Benchmark for Ti2AlN (P63/mmc)

Longitudinal speed of sound: calculated: PBEsol 8.69 km/s; OFR2 8.78 km/s; rev-vdW-DF2 8.59 km/s; SCAN 8.85 km/s; optB86b-vdW 8.61 km/s; PBE 8.54 km/s; RPBE 8.45 km/s; r²SCAN 8.86 km/s; LAK 8.98 km/s; LDA 8.75 km/s; revPBE 8.48 km/s; revTPSS 8.75 km/s; PBE+D3 8.76 km/s; revPBE+D3 8.87 km/s | experiment: 8700 m/s, or 8.7 km/s (211 MAX phase); 8553 m/s, or 8.553 km/s (211 MAX phase)
Transverse speed of sound: calculated: RPBE 5.21 km/s; LDA 5.34 km/s; PBEsol 5.32 km/s; optB88-vdW 5.2 km/s; revPBE+D3 5.49 km/s; BEEF-vdW 5.27 km/s; rVV10 5.27 km/s; revPBE 5.22 km/s; OFR2 5.39 km/s; PBE 5.25 km/s; vdW-DF2 5.07 km/s; MS2 5.46 km/s; LAK 5.57 km/s; r²SCAN 5.47 km/s | experiment: 5.1 km/s (polycrystal, ultrasonic pulse echo); 5.328 km/s (polycrystal, resonant ultrasound spectroscopy)
Lattice constant a: calculated: LDA 2.941 Å; PBE 2.995 Å; BEEF-vdW 2.991 Å; r²SCAN 2.978 Å; PBE0 2.96 Å; revTPSS 2.973 Å; rVV10 3.002 Å; PBEsol 2.965 Å; RPBE 3.013 Å; HSE06 2.961 Å; r2SCAN+D3 2.96 Å; r2SCAN+rVV10 2.97 Å; revPBE 3.007 Å; AM05 2.959 Å | experiment: 2.98 Å (MAX phase)
Shear modulus: calculated: HSE06+D3 153 GPa; LDA 129 GPa; HSE06 136 GPa; optB88-vdW 116 GPa; r2SCANh 136 GPa; AM05 126 GPa; PBE0 136 GPa; optB86b-vdW 121 GPa; PBE 118 GPa; r2SCAN0 145 GPa; r²SCAN 130 GPa; PBEsol 125 GPa; rev-vdW-DF2 121 GPa; B3LYP 121 GPa | experiment: 112 GPa (ultrasonic pulse echo); 124 GPa (MAX phase, hexagonal); 120 GPa (speed of sound)
Band gap: calculated: AM05+SOC 0.00 eV; HSE06 0.00 eV; r²SCAN 0.00 eV; r2SCAN+rVV10 0.00 eV; WC 0.00 eV; HLE17 0.00 eV; HSE12s 0.00 eV; MS2 0.00 eV; LDA 0.00 eV; BLYP 0.00 eV; PBE 0.00 eV; vdW-DF3-opt1 0.00 eV; optB86b-vdW 0.00 eV; PBEsol 0.00 eV | experiment: 0 eV (MAX phase, a metal, no gap)
Bulk modulus: calculated: r2SCAN0 185 GPa; MS2 168 GPa; r²SCAN 168 GPa; PET-OMat, Reuss's bound at 300 K, on a structure that the potential relaxed and DFT didn't 136 GPa; PET-OMat-S (machine-learned potential) 144.7 GPa; PBE 155.6 GPa; vdW-DF-cx 164 GPa; r2SCAN+rVV10 170 GPa; PBEsol 165.9 GPa; optB88-vdW 156 GPa; HSE06+D3 194 GPa; HSE06 176 GPa; vdW-DF3-opt2 161 GPa; LDA 174 GPa | experiment: 169 GPa (powder, synchrotron X-ray diffraction in a diamond anvil cell to about 50 GPa)
Young's modulus: calculated: HSEsol 337 GPa; revPBE+D3 325 GPa; r2SCAN+D4 316 GPa; LDA 310 GPa; PBE0 324 GPa; LAK 315 GPa; OFR2 306 GPa; HSE06 325 GPa; r²SCAN 310 GPa; PET-OMat-S (machine-learned potential) 259.2 GPa; rVV10 283 GPa; PBE+D3 309 GPa; PBEsol 300 GPa; vdW-DF3-opt2 291 GPa | experiment: 285 GPa (211 MAX phase)
Poisson's ratio: calculated: PBEsol 0.199; rVV10 0.198; optB86b-vdW 0.199; LAK 0.187; LDA 0.203; HSE06 0.193; r²SCAN 0.192; r2SCAN+D3 0.191; PBE 0.197; B3LYP 0.203; rev-vdW-DF2 0.199; r2SCAN+rVV10 0.192; PBE0 0.196; SCAN 0.192 | experiment: 0.18 (MAX phase, hexagonal); 0.238 (ultrasonic pulse echo)
Debye temperature: calculated: MS2 762 K; revPBE+D3 775 K; LDA 755 K; PBE 728 K; vdW-DF-cx 743 K; AM05 750 K; PBEsol 746 K; rev-vdW-DF2 734 K; revPBE 721 K; r²SCAN 762 K; HSE06 779 K; rVV10 729 K; PBE0 777 K; r2SCAN+rVV10 768 K | experiment: 600 K (211 MAX phase, diffraction); 740 K (211 MAX phase, from elastic constants)
Thermal expansion at 300 K: calculated: PBEsol, fully quasi-harmonic 7.6 10⁻⁶/K; r²SCAN 7.3 10⁻⁶/K; PBEsol, quasi-harmonic to first order 7.4 10⁻⁶/K | experiment: 8.8 10⁻⁶/K (211 MAX phase, polycrystal, dilatometry); 10.3 10⁻⁶/K (average over a and c axes, high-temperature diffraction)